DFT results

formula  symmetry  system  lab value  theory  remark  result
L12 LaPb3  Pm-3m  (111) surface, 11.5 Å film  -  RPBE  doubtful: it includes the strain energy of another functional's geometry  γ_surf 0.3 J/m2
Fe2CoNiB4  Pm  Cu atom occupying a Fe lattice site (Cu_Fe) (site 1 of 2), dopant: Cu, 25%  -  PBEsol  -  density of electronic states g(E) within roughly 0.4 eV on either side of the Fermi level 0.451 states/eV per atom; total spin magnetic moment of the cell 0.000 μ_B; highest spin magnetic moment among all atomic sites 0.000 μ_B
HfW5N6  P-31m  neutral W vacancy (V_W) (site 3 of 3), 36-atom supercell  -  PBE  -  mean radial shift ⟨Δr⟩ of the defect's first neighbours (negative if inward) 0.033 Å; maximum change in position of a host atom 0.140 Å
MgCdZn4O6  Cm  neutral Mg-on-Zn antisite defect (Mg_Zn) (site 3 of 4), vs. pure elements, 24 atoms/cell  -  PBEsol  -  ΔEf -2.4 eV
Sr2ZrSnO6  I4/m  neutral Sr vacancy (V_Sr), 30-atom supercell  -  PBE  -  total spin magnetic moment of the cell 1.997 μ_B; highest spin magnetic moment among all atomic sites 0.111 μ_B
(10-10) hexagonal zinc telluride surface  P6_3mc  14.8-Å-thick slab  ZnTe (P63mc): band gap 2.3 eV (nanostructure, micro-photoluminescence of single nanowires at room temperature)  PBE+D3(BJ)  -  computed band gap Eg 1.9 eV
In2NP  P3m1  neutral N vacancy (V_N), 36-atom supercell  -  LDA  -  density of electronic states g(E) within roughly 0.4 eV on either side of the Fermi level 0.171 states/eV per atom
(11-20) ordered InAs0.8Sb0.2 surface  R3m  8.7-Å-thick slab  -  LDA  -  VBM depth below vacuum 4.9 eV
CsInO2  P63/mmc  (11-20) surface, 5.1 Å film  -  PBEsol  -  E_vac − E_CBM 2.1 eV
LiNbO3-type lithium tantalate  -  neutral H interstitial defect (H_i), 40-atom supercell  undoped LiTaO3 (R3c): band gap 4.7 eV  PBE  -  computed largest energy gap near the Fermi level 3.585 eV; computed E_LUMO − E_HOMO 0.000 eV
silicon dioxide  -  thin (110)-oriented layer, slab thickness of about 12 Å  -  r2SCAN  -  computed band gap Eg 4.3 eV
(110) Pb3S2Se surface  I4/mmm  12.0-Å-thick slab  -  PBEsol  -  γ_surf 0.2 J/m2
NbWS2Se2  Cm  -  -  PBE+D3(BJ)  -  formation energy per atom -0.9 eV atom⁻¹
ZnIn3Al6  P1  -  -  PBEsol  doubtful: the result may have an error that comes from the set-up or the analysis  average distance d_avg from Zn to the 12 nearest atoms 3.048 Å; average distance d_avg from In to the 12 nearest atoms 3.220 Å
(001) lithium nitride hydride surface  I4_1/a  12.3-Å-thick slab  -  WC  doubtful: it includes the strain energy of another functional's geometry  γ_surf 0.9 J/m2
Cu6AlSn  Pmm2  neutral Cu vacancy (V_Cu) (site 1 of 4), 32-atom supercell  -  PBE  -  density of electronic states g(E) within roughly 0.4 eV on either side of the Fermi level 0.295 states/eV per atom
ordered HfMo0.5W0.5O5  Pm  -  -  PBEsol  -  bulk modulus B0 20 GPa
A15 vanadium-gallium  -  -  -  SevenNet-0 (machine-learned potential)  -  formation energy per atom -0.2 eV atom⁻¹
Pb3Si2C3  -  As atom occupying a Pb lattice site (As_Pb) (next to 1 C) in a sheet, dopant: As, 16.7%  -  optB88-vdW  doubtful  WF 4.1 eV
(11-20) CdBeSeTe surface  P3m1  6.2-Å-thick slab  -  PBE+D3(BJ)  -  E_vac − E_CBM 3.6 eV
Au2P3  C2/m  Te atom occupying a P lattice site (Te_P) (4-fold site), dopant: Te, 8.33%  -  PBEsol  -  unit-cell edge length a 5.858 Å; lattice parameter b 14.71 Å; lattice parameter c 4.777 Å; average distance from the impurity site to the 4 nearest atoms 2.595 Å; volumetric strain based on volume per atom 4.942 %
(110) rock-salt rubidium bromide surface  -  19.4-Å-thick slab  -  PBEsol  -  mean nearest-neighbour (NN) spacing 3.376 Å; separation of the film's two opposite outermost atomic planes 16.86 Å; closest atom–atom distance 3.324 Å
MgHg2S3  P3m1  (11-20) surface, 8.2 Å film  -  PBEsol  -  E_vac − E_CBM 4.5 eV
Ta4W2CN5  Pm  -  -  PBE  -  average distance d_avg from W to the 3 nearest atoms 2.082 Å